First-principles data

formula & symmetry & case & theory & result & measured \\
\hline
tetragonal Ac2O2Se & I4/mmm & (105)-oriented surface & r²SCAN+rVV10 & E_surf 0.94 J/m² & - \\
monoclinic Zn2AlO2(AsO4) & P21/m & - & r²SCAN+rVV10 & net magnetic moment μ 0.00 μ_B/atom & - \\
tetragonal Ag3Ga2P3 & P-4m2 & - & r²SCAN+rVV10 & net magnetic moment μ 0.00 μ_B/atom & - \\
NbFe4Al8 & I4/mmm & - & DFT-r2SCAN & cell volume per atom 13.7 A^3/atom & - \\
monoclinic In3Ga2Sb5 & C2 & - & r²SCAN+rVV10 & cell volume per atom 32.0 A^3/atom & - \\
monoclinic CdAlGeAs3 & Cc & - & r²SCAN+rVV10 & ρ 5.00 g cm⁻³; decomposition energy (negative if stable) 28 meV/atom; cohesive energy per atom 3.32 eV per atom & - \\
orthorhombic BaFeTe3 & Cmce & - & DFT-r2SCAN & net magnetic moment μ 0.00 μ_B/atom & - \\
rhombohedral Be3WO6 & R3 & - & DFT-HSE06 & theoretical band-gap energy 5.27 eV & - \\
monoclinic SnNb2O7 & Cm & - & r²SCAN+rVV10 & ρ 4.97 g cm⁻³; decomposition energy (negative if stable) 79 meV/atom; cohesive energy per atom 6.25 eV per atom & - \\
Fe2O3 & C2/m & - & r²SCAN+U+rVV10 & ρ 5.02 g cm⁻³; decomposition energy (negative if stable) 173 meV/atom & Fe2O3 (α, R-3c): density = 5.24 g/cm³ (mineral) \\
monoclinic NaLaTaMoO6 & P21 & - & DFT-r2SCAN & rigidity modulus 74 GPa; elastic modulus 192 GPa & - \\
B1 ZnO & - & - & DFT-HSE06 & theoretical band-gap energy 2.74 eV & ZnO (P63mc): band gap = 3.2 eV (300 K) \\
NiScRhO5 & Cc & - & r²SCAN+U & cell volume per atom 10.4 A^3/atom & - \\
Fe11O16 & C2221 & - & r²SCAN+U & net magnetic moment μ 0.52 μ_B/atom & - \\
HgCd4S5 & I-4 & (312) surface & r²SCAN+rVV10 & E_surf 0.54 J/m² & - \\
tetragonal CdTh3Pa2Te4 & P4/mmm & - & r²SCAN+rVV10 & net magnetic moment μ 0.00 μ_B/atom & - \\
tetragonal BaLa3As3S & P4/nmm & - & DFT-r2SCAN & ρ 5.51 g cm⁻³; decomposition energy (negative if stable) 9 meV/atom; cohesive energy per atom 5.15 eV per atom & - \\
orthorhombic Sr7Cu4Tc6O21 & Fmmm & - & r²SCAN+U & net magnetic moment μ 0.00 μ_B/atom & - \\
tetragonal CuZn2FeTe4 & I-42m & - & r²SCAN+rVV10 & net magnetic moment μ 0.00 μ_B/atom & - \\
rhombohedral HgInTe2 & R-3m & - & r²SCAN+rVV10 & theoretical band-gap energy 0.00 eV & - \\
orthorhombic LiMgCr6GaC3 & Ama2 & - & DFT-r2SCAN & cell volume per atom 12.2 A^3/atom & - \\
monoclinic MoMn4C2 & P21 & - & DFT-r2SCAN & cell volume per atom 11.7 A^3/atom & - \\
monoclinic LiY & P21/m & - & DFT-r2SCAN & cell volume per atom 27.4 A^3/atom & - \\
Na2BeO2 & C2/m & (10-1) surface & DFT-r2SCAN & E_vac − E_VBM 4.28 eV & - \\
V2O5 & C2/c & - & DFT-HSE06 & theoretical direct band gap 2.99 eV & V2O5 (Pmmn): smallest direct gap = 2.3 eV (powder, diffuse reflectance) \\
Mn3FeB16 & P2/m & - & DFT-r2SCAN & E_f -0.20 eV per atom & - \\
orthorhombic TaNbW2S8 & Pmm2 & - & r²SCAN+D4 & bulk modulus B 54 GPa & - \\
Sr2La2O5 & Cmcm & - & DFT-r2SCAN & net magnetic moment μ 0.00 μ_B/atom & - \\
monoclinic Li9MnFe6(PO4)8 & Pm & - & r²SCAN+U & theoretical direct band gap 0.53 eV & - \\
monoclinic NaReSiO6 & P21/c & - & DFT-r2SCAN & ρ 4.20 g cm⁻³; decomposition energy (negative if stable) 40 meV/atom; cohesive energy per atom 5.66 eV per atom & - \\
tetragonal Fe4Co8Al3P & P4/mmm & - & DFT-r2SCAN & bulk modulus B 208 GPa & - \\
cubic Sn2ClF3 & P213 & - & DFT-r2SCAN & rigidity modulus 9 GPa; elastic modulus 23 GPa & - \\